DFT results

| compound | space group | case | functional | volume [Å³ per atom] | measured |
|---|---|---|---|---|---|
| BaIn<sub>2</sub>O<sub>4</sub> | P2<sub>1</sub>/m | +1.6% (100) biaxial strain | SevenNet-0 (machine-learned potential) | 16.7 | unstrained BaIn2O4 (P21/c): volume = 14.68 Å³/atom (diffraction) |
| ScTiPbN | P-3m1 | P-3m1 site ordering, fraction of unlike pairs = 0% | r2SCAN+SOC | 16.2 | - |
| benchrotrene (C<sub>9</sub>H<sub>6</sub>CrO<sub>3</sub>) | P2<sub>1</sub>/m | - | HSE06+D3 | 11.2 | volume = 11.10 Å³/atom (100 K, diffraction) |
| NbFe<sub>2</sub> | Fd-3m | - | PET-OMat-S (machine-learned potential) | 13.2 | - |
| IrPtRh4Ni2Al8 | Imm2 | -4.5% uniaxial strain along [001] | PBEsol | 13.2 | - |
| Hf<sub>2</sub>V<sub>3</sub>Co | R-3m | - | r2SCAN | 15.4 | - |
| CaHfN<sub>2</sub> | Pmmn | - | r2SCAN | 15.7 | - |
| HgInTeI | P3m1 | +1.6% biaxial strain in the (0001) plane | optB88-vdW | 37.9 | - |
| CaBiF<sub>6</sub> | P3 | - | PBEsol | 19.9 | - |
| K<sub>2</sub>CaH<sub>4</sub> | I4/mmm | - | PET-MAD-S 1.6+D3(BJ) (machine-learned potential) | 19.1 | - |
| TaCo2Al3 | P4/mmm | - | PBEsol | 12.9 | - |
| Cu<sub>2</sub>CdO<sub>4</sub> | I4<sub>1</sub>/a | - | r2SCAN | 10.7 | - |